Crystal  Space group  Case  Functional  Result  expt.
tetragonal CdN4NiSn2  I-4  1 + 1 superlattice  BEEF-vdW  density of states N(E) averaged over approximately E_F ± 0.4 eV 0.322 states/eV per atom; spin polarisation of the electronic states near the Fermi level -89.39 %; maximum site-projected spin moment 1.376 μB  -
hexagonal O3Y2  P-3m1  -  BLYP  bulk modulus B_0 130 GPa  O3Y2 (C-type cubic bixbyite, Ia-3): bulk modulus = 147 GPa (powder, high-pressure XRD)
orthorhombic AlHf2  Cmcm  -  r²SCAN  density of states N(E) averaged over approximately E_F ± 0.4 eV 0.736 states/eV per atom  -
Fe3Ir  P63/mmc  -  SevenNet-0 (machine-learned potential)  enthalpy of formation -0.11 eV per atom  -